crystal & space group & case & functional & remark & volume [Å3/atom] & experimental value \\
\hline
LiNi2P2 & Fmmm & - & GGA-PBEsol & - & 12.6 & LiNi2P2 (I4/mmm): volume = 13.04 Å³/atom (diffraction) \\
trigonal Hg3Pb3Se5Te & P3m1, no. 156 & - & PET-OMAD-S (machine-learned potential) & - & 34.3 & - \\
tetragonal ZnPtSi & P4/nmm, no. 129 & - & SevenNet-0 (machine-learned potential) & doubtful: it relaxed to a cell whose proportions differ from the given one's by over 8% & 17.1 & - \\
tetragonal ordered Ti2Ni2InSb0.5P0.5 & I-4, no. 82 & - & GGA-PBEsol & - & 16.0 & - \\
orthorhombic Ga3La2C & Imm2, no. 44 & - & MS0 & - & 20.3 & - \\
Ca4S3Se & P4/mmm & at 1.5 GPa & r2SCAN+SOC & - & 23.3 & - \\
HgInPTe & R3m & +3% biaxial strain in the (10-10) plane & LDA & - & 29.9 & - \\
SrCoS2O8 & C2/m & - & LDA+U & - & 12.2 & - \\
alpha-quartz SiO2 & P3_221, no. 154 & - & PET-OMat-S (machine-learned potential) & - & 13.3 & volume = 12.55 Å³/atom (diffraction) \\
cubic Ra3BaF8 & Pm-3m, no. 221 & - & HSE06 & - & 21.4 & - \\
Al2In & Pmmn & - & GGA-PBEsol & - & 19.7 & - \\
tetragonal YNbO4 & I41/a & - & GGA-PBEsol & - & 12.1 & YNbO4 (C2/c): volume = 12.36 Å³/atom (diffraction) \\
B20 NiSi & P2_13, no. 198 & (001)-plane biaxial strain: -2% & AM05 & - & 11.0 & unstrained NiSi (Pnma): volume = 12.09 Å³/atom (diffraction) \\
hexagonal CuAuCa2P2 & P-6m2, no. 187 & - & GGA-PBEsol & - & 19.2 & - \\
ZrZnGa2 & P4/mmm & - & AM05 & - & 16.2 & - \\
rhombohedral TeO3 & R-3c, no. 167 & - & r²SCAN & doubtful: two programs disagree under PBEsol & 11.5 & volume = 11.27 Å³/atom (diffraction) \\